We ran MACE-MPA-0+D3(BJ) (machine-learned potential) on MgCdZnSe₃ (#156) and found that its lowest optical phonon at the zone centre (negative if imaginary) is 30.41 cm⁻¹.
When alpha-cristobalite GeO₂ is calculated with DFT-PBEsol, the lowest optical phonon at the zone centre (negative if imaginary) is 71.49 cm⁻¹, the mean electronic relative permittivity is 2.960, the long-wavelength refractive index (mean over directions) is 1.720 and the birefringence (extraordinary less ordinary index) is -0.008. As measured, GeO2 (P42/mnm) has an electronic permittivity of 4.1 (in the basal plane). As measured, GeO2 (amorphous) has a refractive index of 1.571. As measured, GeO2 (hexagonal, P3121) has a size of the birefringence of 0.04.